Simulation summary

Co1 Ge2 Ni3 Si2 (P4mm) | SCAN | density of states within about 0.2 eV of the Fermi level 0.194 states/eV per atom
Cu4 Ni3 (I4/mmm) | LDA | density of states within about 0.2 eV of the Fermi level 0.897 states/eV per atom | spin polarisation near the Fermi level -39.74 % | largest spin moment on one atom 0.395 μB
S5 Te1 Zr1 (Amm2) | PBEsol | density of states within about 0.2 eV of the Fermi level 0.413 states/eV per atom
Cl3 Hg1 K1 (Pm-3m), under 2 GPa pressure | PBE | density of states within about 0.2 eV of the Fermi level 0.077 states/eV per atom
ZrPtSe4 (P-3m1), +1.6% biaxial strain in the (0001) plane, other dimensions held | PBE+D3(BJ) | density of states within about 0.2 eV of the Fermi level 0.168 states/eV per atom | energy relative to the unstrained cell 5.656 meV/atom | mean in-plane stress, positive in tension 2.558 GPa
bcc Fe (Im-3m), (001) plane strained biaxially by +1% | revTPSS | density of states within about 0.2 eV of the Fermi level 0.917 states/eV per atom | mean Fermi velocity 4.104 10⁵ m/s | spin polarisation near the Fermi level 46.71 % | largest spin moment on one atom 2.173 μB | energy relative to the unstrained cell 2.037 meV/atom | mean in-plane stress, positive in tension 3.090 GPa; vs experiment: unstrained Fe (Im-3m): ordered moment 2.2 μB (for Fe, neutron scattering)
Al1 Si1 Ta6 (Pm-3) | r2SCAN | density of states within about 0.2 eV of the Fermi level 1.200 states/eV per atom
Hf1 N4 Ti1 Zr2 (Pmm2) | PBEsol | density of states within about 0.2 eV of the Fermi level 0.275 states/eV per atom
As1 Cd1 Ge1 P1 (R3m), -3% [0001] uniaxial strain | r2SCAN | density of states within about 0.2 eV of the Fermi level 0.294 states/eV per atom
C1 Li4 Te1 Tl2 (R-3m) | LDA (VWN) | density of states within about 0.2 eV of the Fermi level 0.326 states/eV per atom
Ca1 Cu4 Lu2 Zr1 (R-3m), -0.75% [0001] uniaxial strain | PW91 | density of states within about 0.2 eV of the Fermi level 0.764 states/eV per atom
C1 N3 Ti2 Zr2 (R-3m), (0001) plane strained biaxially by +1.5% | LDA | density of states within about 0.2 eV of the Fermi level 0.351 states/eV per atom
C1 Ge7 (P-43m), (001) plane strained biaxially by -1.5% | AM05 | density of states within about 0.2 eV of the Fermi level 0.078 states/eV per atom
As2 Eu1 Fe2 (I4/mmm) | PBEsol | density of states within about 0.2 eV of the Fermi level 0.943 states/eV per atom | spin polarisation near the Fermi level 44.82 % | largest spin moment on one atom 6.658 μB; vs experiment: ordered moment 6.8 μB (for Eu, in the orthorhombic phase that it takes on cooling)
TaGe2Sb (R3m) | PBE | density of states within about 0.2 eV of the Fermi level 0.575 states/eV per atom | mean Fermi velocity 3.602 10⁵ m/s
rock-salt SnAs (Fm-3m), under 3 GPa pressure | PBEsol | density of states within about 0.2 eV of the Fermi level 0.299 states/eV per atom | mean Fermi velocity 15.53 10⁵ m/s | Drude plasma energy (mean over directions) 9.136 eV | resistivity times mean free path, ρλ (mean over directions) 9.026 10⁻¹⁶ Ω m²
GaAlSe3 (Imma) | PBE | density of states within about 0.2 eV of the Fermi level 0.203 states/eV per atom
Bi1 F2 K1 Sn2 (P-6m2), under 2 GPa pressure | rev-vdW-DF2 | density of states within about 0.2 eV of the Fermi level 0.391 states/eV per atom
half-Heusler LiInGe | revPBE (remark: doubtful) | density of states within about 0.2 eV of the Fermi level 0.025 states/eV per atom
In1 Pb1 Te1 (R-3m), under 3 GPa pressure | LDA | density of states within about 0.2 eV of the Fermi level 0.134 states/eV per atom
B19 TiPt (Pmma) | PBEsol | density of states within about 0.2 eV of the Fermi level 1.020 states/eV per atom | mean Fermi velocity 3.308 10⁵ m/s
O6 Pb1 Ru2 Sn1 (R3) | PBE (remark: doubtful: it relaxed to a cell whose proportions differ from the given one's by over 8%) | density of states within about 0.2 eV of the Fermi level 0.774 states/eV per atom
Re1 Se4 Sn1 (P3m1) | rev-vdW-DF2 | density of states within about 0.2 eV of the Fermi level 0.500 states/eV per atom | spin polarisation near the Fermi level 53.40 % | largest spin moment on one atom 0.836 μB
Co1 Se1 (P6_3/mmc), +1.5% [0001] uniaxial strain, lateral dimensions fixed | PBE+rVV10L | density of states within about 0.2 eV of the Fermi level 0.949 states/eV per atom